Calculated properties

HSE06 run on Na2In2GeSe6 (Cc) finished: theoretical band gap = 2.44 eV; vs expt.: optical gap 2.47 eV (at an unstated temperature)